According to PET-MAD-S 1.6 (machine-learned potential), ordered Sn<sub>0.2</sub>Si<sub>0.8</sub> (No. 74) has a cell volume per atom of 22.8 Å³/atom.
At the rev-vdW-DF2 level, In<sub>2</sub>Zn<sub>3</sub>S<sub>6</sub> (No. 156) (+0.75% [1-100] uniaxial strain) shows a strain-induced change in total energy of 0.216 meV per atom and a uniaxial stress σ (positive in tension) of 0.539 GPa.
At the r2SCAN level, KNbO3 (P4mm) (-0.75% uniaxial strain along [110]) (remark: doubtful) shows an electron band mass of 0.44 m_0.
According to PBEsol, ordered Cd<sub>0.5</sub>Zn<sub>0.5</sub>WO<sub>4</sub> (No. 3) (uniaxially strained by +3% along [010], zero transverse strain) has a hole eff. mass (directional harmonic avg.) of 1.064 m_0, a strain-induced change in total energy of 4.268 meV per atom and a uniaxial stress σ (positive in tension) of 3.974 GPa.
According to r2SCAN, W2Cr5N7 (P-6m2) has a cell volume per atom of 8.8 Å³/atom.
According to r2SCAN0, NaGdO2 (I41/amd) (+3% biaxial strain in the (001) plane, other dimensions held) has a theoretical VBM–CBM gap of 5.88 eV.
According to MACE-MPA-0 (machine-learned potential), PtPd2Ni3Si3 (Pm) has a bulk elastic modulus of 166 GPa.
At the PBEsol level, TaAlLa<sub>2</sub>O<sub>7</sub> (No. 65) shows an electron band mass of 0.28 m_0.
According to PBE+U, V<sub>2</sub>SrP<sub>2</sub>O<sub>10</sub> (No. 43) has a highest spin magnetic moment among all atomic sites of 1.090 Bohr magnetons. Experiment gives it an ordered moment of 0.9 μB (powder, for V, 1.8 K, saturation magnetization per V).
According to PBE, BaSrTi2O6 (Cm) (+3.6% shear strain between [100] and [010]) has a mean nearest-neighbour (NN) spacing of 2.052 Å, a shortest center-to-vertex distance in the Sr coordination polyhedron of 2.653 Å and a d<sub>max</sub> from Sr to its first coordination shell of 3.010 Å.
At the PBEsol level, zinc-blende GaBi (F-43m) (+1.6% uniaxial strain along [001]) shows a strain-induced change in total energy of 0.880 meV per atom and a uniaxial stress σ (positive in tension) of 0.591 GPa.
According to PBEsol, ordered SnGe<sub>0.5</sub>Si<sub>1.5</sub>N<sub>4</sub> (No. 6) (+3.6% biaxial strain parallel to (001), zero out-of-plane strain) has a mean nearest-neighbour (NN) spacing of 1.820 Å, a shortest center-to-vertex distance in the Sn coordination polyhedron of 1.987 Å and a d<sub>max</sub> from Sn to its first coordination shell of 2.075 Å.
At the LDA level, SnZrS<sub>3</sub>Se (No. 156) shows a theoretical E<sub>g</sub> (direct) of 1.153 eV.
According to PBEsol, pyrochlore Os<sub>2</sub>Cd<sub>2</sub>O<sub>7</sub> (-2% [111] uniaxial strain) has an electronic DOS in a window of about ±0.4 eV centered on the Fermi energy of 0.556 states/eV per atom, a strain-induced change in total energy of 3.953 meV per atom and a uniaxial stress σ (positive in tension) of -5.041 GPa.
According to r2SCAN, ordered In<sub>0.5</sub>Ga<sub>0.5</sub>As<sub>0.5</sub>Sb<sub>0.5</sub> (No. 160) has an electronic DOS in a window of about ±0.2 eV centered on the Fermi energy of 0.084 states/eV per atom.
At the PBE0+D3(BJ)-ATM level, ordered Al<sub>0.5</sub>Ga<sub>0.5</sub>VSe<sub>4</sub> (No. 5) (ε<sub>biax</sub> = -0.75% in the (001) plane) shows a theoretical E<sub>g</sub> (direct) of 1.581 eV.